DFT results

Q: What does B3PW91 give for RbTlGeCl5Br (Imm2, no. 44)?
A: The volume per atom is 30.0 Å3/atom.

Task: estimate the PBEsol result for TaPdRhAl (I4/mmm).
Answer: theoretical bandgap energy 0.00 eV

Q: What does PET-OMAD-S (machine-learned potential) give for In4AlSb3P2 (Cm)?
A: The aggregate compressional wave velocity VP is 3.978 km/s, the speed of sound (shear waves, polycrystal) is 2.125 km/s and the elastic Debye temperature θD is 229.0 K.

Task: estimate the r2SCAN+D3(BJ) result for Na2AgAsS4 (I-4, no. 82).
Answer: ΔEf -0.71 eV/atom

Task: estimate the r2SCAN+D3(BJ) result for Ca3MgO4 (Cmmm, no. 65) (uniaxial ε_[001] = +1.6%, ε⊥ = 0).
Answer: theoretical bandgap energy 4.46 eV

Task: estimate the HISS result for kotulskite (PdTe) (uniaxial [0001] strain of -2.25%).
Answer: volume per atom 21.0 Å3/atom
When unstrained PdTe (P63/mmc) is measured, the volume is 21.17 Å³/atom (diffraction).

Q: What does r2SCAN give for CsRbCdMg2O4 (Cm, no. 8)?
A: The volume per atom is 17.0 Å3/atom.

Task: estimate the GW (G0W0 from r2SCAN) result for B3 BeS (-1.5% (111) biaxial strain, out-of-plane dimension fixed).
Answer: theoretical minimum direct band gap 7.393 eV

Q: What does PET-OMAD-S (machine-learned potential) give for AlB3P2Sb2 (Cmm2)?
A: The ΔEf is 0.17 eV/atom.

Q: What does r2SCAN give for SrMgCdAs2O8 (R3, no. 146)?
A: The ΔEf is -2.02 eV/atom.

Task: estimate the BEEF-vdW result for ZrWGeSi3 (P4mm, no. 99).
Answer: density of electronic states g(E) within roughly 0.2 eV on either side of the Fermi level 0.293 states/eV per atom

Task: estimate the HSE06 result for CaMgIn (P4/nmm, no. 129) (1 GPa).
Answer: density of electronic states g(E) within roughly 0.2 eV on either side of the Fermi level 0.423 states/eV per atom